Simulation summary

PtAu in P-6m2 (under biaxial strain of +2.25% in the (0001) plane) was studied in r²SCAN, where its mean carrier speed at the Fermi energy equals 7.099 10⁵ m/s and its average in-plane normal stress (+ tensile, − compressive) equals 6.194 GPa.
2H-WSe2 in P63/mmc was studied in optB88-vdW (remark: without LO-TO splitting), where its ω_max(Γ) equals 287 cm^-1. Experimentally, it has a highest zone-centre phonon of 310 cm⁻¹ (resonant Raman scattering).
Within PBE+D3(BJ), AuSe3 in P4/mmm is found to have a cell length a of 2.781 Å, a unit-cell parameter c of 11.12 Å, a crystal density of 8.376 g/cm³ and a mean distance to the closest neighbouring atom of 2.587 Å.
B1 ZnTe was studied in PBE, where its N(E) within ~0.2 eV of E_F equals 0.499 states/eV per atom and its mean carrier speed at the Fermi energy equals 6.389 10⁵ m/s.
Within LDA, In3SbTe6 in R3m (fixed Bi3SbTe6 cell) (remark: doubtful) is found to have a N(E) within ~0.2 eV of E_F of 0.278 states/eV per atom.
CoFe in R-3m was studied in PBE, where its cell volume per atom equals 11.3 A^3/atom. When CoFe (Pm-3m) is measured, the volume is 11.66 Å³/atom (diffraction).
Within PBEsol, Nb2TiVO8 in C2/m (shear strain of +3% between the [010] and [001] directions) is found to have a net magnetization of 0.20 μ_B/atom.
Ti2TaVO8 in Pmm2 (+1.5% shear strain between [100] and [001]) was studied in PBEsol, where its mean distance to the closest neighbouring atom equals 1.859 Å, its minimum first-shell coordination distance d_min of Ti equals 1.812 Å and its distance from titanium to the furthest atom in its first coordination sphere equals 1.985 Å.
Within MACE-MPA-0+D3(BJ) (machine-learned potential), Ge2S3Se in P3m1 is found to have a minimum optical phonon frequency ω_min at the Γ point (imaginary modes negative) of 16.05 cm^-1.
Within MACE-MPA-0 (machine-learned potential), Rh2CuAl2 in P3m1 (remark: without LO-TO splitting) is found to have an ω_max(Γ) of 330 cm^-1.
Within r²SCAN, YC6 in Pm-3m (remark: doubtful) is found to have a cell volume per atom of 9.6 A^3/atom.
ordered Ta0.5Nb0.5C in R-3m (+2% uniaxial deformation along [11-20]) was studied in PBE, where its cell volume per atom equals 11.3 A^3/atom.